DFT results

| crystal | symmetry | system | functional | remark | volume [Å³/atom] | measured |
|---|---|---|---|---|---|---|
| CdSe | P63/mmc | - | rev-vdW-DF2 | - | 27.8 | CdSe (P63mc): volume 28.05 Å³/atom (diffraction) |
| SrRhIrGe2 | I-4m2 | +1% biaxial strain in the (110) plane | vdW-DF-cx | - | 19.2 | - |
| Ga6IrTeSe | P-6 | - | DFT (PBEsol) | - | 19.6 | - |
| W3TiS6Te2 | Imm2 | - | rVV10 | - | 20.8 | - |
| Zn2SnO4 | No. 122 | external pressure of 2.5 GPa | HSE06 hybrid DFT | - | 12.7 | - |
| CaSiF6 | No. 148 | -2% axial strain in the [0001] direction | SevenNet-l3i5+D3(BJ) (machine-learned potential) | doubtful: this method may have relaxed the cell to another structure than the given one | 15.6 | - |
| BaRhIrSn2 | P4/nmm | - | DFT-LDA | - | 22.5 | - |
| Si3H10Cl2N2O4 | No. 2 | - | HSE06+D3(BJ) | doubtful: the cell isn't fully relaxed | 12.0 | - |
| TaWMo2C4 | P3m1 | +2% biaxial strain in the (0001) plane | r2SCAN meta-GGA | - | 11.0 | - |
| Ga7AlTe3Se5 | No. 156 | - | rev-vdW-DF2 | - | 27.1 | - |
| Sc2MnRu3 | No. 164 | - | r2SCAN meta-GGA | - | 15.4 | - |
| Ag5PdAl | P1 | at 4 GPa | EAM (force field) | - | 16.0 | - |
| InPbGaF6 | No. 149 | - | PET-MAD-S 1.6 (machine-learned potential) | - | 18.5 | - |
| Hf5RhIr4 | No. 123 | - | DFT (PBEsol) | - | 16.9 | - |
| MnRh2In | No. 123 | biaxially strained by +1% in the (001) plane | HSE06 hybrid DFT | - | 15.6 | - |
| Pb3SnTe4 | No. 12 | biaxially strained by +1% in the (001) plane | r2SCAN meta-GGA | - | 34.7 | - |
| Mn5Ge | No. 155 | - | HSE06 hybrid DFT | not the ground state; doubtful | 16.6 | - |
| Zr6CAs | No. 148 | - | HSE06 hybrid DFT | - | 20.2 | - |
| MgAu5Ag2 | No. 139 | biaxially strained by -1.5% in the (100) plane | PET-OMAD-S (machine-learned potential) | - | 16.6 | - |
| TiMoSe2Te2 | No. 156 | biaxially strained by +0.8% in the (0001) plane | rev-vdW-DF2 | - | 23.8 | - |
| MnCo2PtNi4 | No. 123 | - | MACE-MPA-0 (machine-learned potential) | - | 11.9 | - |
| HfZrTi2Pd4Cu4Al4 | No. 121 | - | PET-OMat-S (machine-learned potential) | - | 15.2 | - |
| RuO4 | C2/c | at 2 GPa | HSE06+D3 | - | 14.3 | - |
| rutile VO2 | P42/mnm | - | DFT (PBEsol) | - | 9.6 | volume 9.77 Å³/atom (diffraction) |
| Zr2SiGeO8 | I-4m2 | - | r2SCAN meta-GGA | - | 11.4 | - |
| Ca5Pb4Al | No. 123 | external pressure of 0.5 GPa | DFT-LDA | - | 26.4 | - |
| W3TaS2Se4Te2 | No. 156 | ordered P3m1 structure with 8% unlike-atom pairs | r2SCAN+D3(BJ) | - | 21.4 | - |
| C9H9ClN2O2 | No. 2 | biaxially strained by +0.8% in the (001) plane | rVV10 | - | 9.7 | unstrained C9H9ClN2O2 (P-1): volume 10.20 Å³/atom (298 K, diffraction) |
| Sr5N2Se2 | No. 12 | biaxially strained by +3% in the (001) plane | DFT (PBEsol) | - | 26.7 | - |
| PtTl2F6 | No. 164 | - | DFT-LDA | - | 14.7 | - |
| BaCaAg2As2 | No. 164 | -0.75% axial strain in the [11-20] direction | PET-OMat-S (machine-learned potential) | - | 25.4 | - |
| CBr4 | No. 15 | external pressure of 8 GPa | r2SCAN+D3(BJ) | - | 21.3 | - |